crystal & space group & system & functional & remark & result & experiment \\
\hline
cubic SrCr3Fe4O12 (strontium chromium iron oxide) & Im-3, No. 204 & - & PBE+U & - & enthalpy of formation -1.91 eV/atom & - \\
hexagonal close-packed yttrium & - & - & PET-OMAD-S (machine-learned potential) & - & average volume per atom 31.3 Å³/atom & volume = 33.18 Å³/atom (diffraction) \\
orthorhombic HFeO2 & Cmcm, No. 63 & - & DFT (LDA) & - & lattice parameter a 2.750 Å; lattice parameter b 11.41 Å; unit-cell parameter c 3.729 Å; crystallographic density Dx 5.046 g/cc; ⟨dNN⟩ 1.542 Å & HFeO2 (goethite, Pnma): density = 4.37 g/cm³ (mineral specific gravity) \\
trigonal palladium thiophosphate (Pd3P2S8) & P-3m1, No. 164 & biaxial ε∥ = -0.5%, (0001) plane & DFT (r2SCAN) & - & electron effective mass m* 1.11 mₑ & - \\
tetragonal PdMnO2 (palladium manganese oxide) & P4/mmm, No. 123 & - & CHGNet 0.3.0 (machine-learned potential) & - & average volume per atom 11.3 Å³/atom & - \\
trigonal In2GaYN4 (indium gallium yttrium nitride) & P3m1, No. 156 & - & PET-MAD-S 1.6 (machine-learned potential) & - & compression modulus 137 GPa & - \\
trigonal ordered W0.25Mo0.75N & P3m1, No. 156 & P3m1-ordered, unlike-pair fraction 12% & MACE-MPA-0 (machine-learned potential) & - & compression modulus 434 GPa & - \\
hexagonal ordered Mo0.5W0.5STe & P-6m2, No. 187 & biaxial ε∥ = -0.75%, (0001) plane & PBE+D3(BJ) & without LO-TO splitting & highest-frequency Γ mode without LO–TO splitting 408 1/cm & - \\
cubic tripotassium antimonide & - & - & DFT (LDA) & - & wavenumber of the lowest-lying optical phonon at the Brillouin zone centre (negative if imaginary) 65.51 1/cm & - \\
trigonal SrGeAs2 & P3m1, No. 156 & - & PBE+D3(BJ) & - & enthalpy of formation -0.11 eV/atom & - \\
Sc2YGa2N5 & R3m & - & PET-OMat-S (machine-learned potential) & - & wavenumber of the lowest-lying optical phonon at the Brillouin zone centre (negative if imaginary) 62.74 1/cm & - \\
ZnGeN2 & R3m & - & PBEsol+D3(BJ) & doubtful: it includes the strain energy of another functional's geometry & enthalpy of formation -0.36 eV/atom & - \\
trigonal Rb3B2V3O12 & P31m, No. 157 & - & DFT (r2SCAN) & - & net spin moment 0.00 Bohr magnetons per atom & - \\
trigonal Ca4Nb2O9 (calcium niobium oxide) & P-3m1, No. 164 & - & SCAN & doubtful: it includes the strain energy of another functional's geometry & enthalpy of formation -3.16 eV/atom & - \\
half-Heusler ZrCoBi & - & biaxial ε∥ = +4.5%, (110) plane & DFT (LDA) & doubtful & electron effective mass m* 1.52 mₑ & - \\
orthorhombic PdNi6AgIn4 intermetallic & Pmm2, No. 25 & - & DFT (r2SCAN) & - & electronic density of states near the Fermi level (within about 0.4 eV) 0.664 states/eV per atom & - \\
KLaSn2O6 & P4/mmm & +0.8% biaxial strain in the (001) plane & DFT (r2SCAN) & - & elastic strain energy 1.517 meV atom⁻¹; average in-plane stress (σxx + σyy)/2 (tensile > 0) 2.603 GPa & - \\
GeSc2Te4 & I-4m2 & - & mBJ & - & theoretical electronic band gap 0.45 eV & - \\
tetragonal Ru2PtCuAl2 intermetallic & P4mm, No. 99 & - & DFT-PBE & not the ground state & average volume per atom 13.8 Å³/atom & - \\
tetragonal ordered InP0.5As0.5 & P-4m2, No. 115 & - & GFN1-xTB (tight binding) & - & wavenumber of the lowest-lying optical phonon at the Brillouin zone centre (negative if imaginary) 33.36 1/cm & - \\
fcc gold & - & - & DFT-PBEsol & - & compression modulus 173 GPa & bulk modulus = 172 GPa \\
alpha-NaS & P-62m & +2% uniaxial strain along [11-20] & DFT-PBEsol & - & theoretical electronic band gap 0.75 eV & - \\
tetragonal SmCo4C4 (samarium cobalt carbide) & P4_2/nmc, No. 137 & - & DFT-PBE & - & average volume per atom 9.4 Å³/atom & - \\
SrRuO2S & P4/mmm & - & DFT-PBEsol & doubtful & net spin moment 0.08 Bohr magnetons per atom & - \\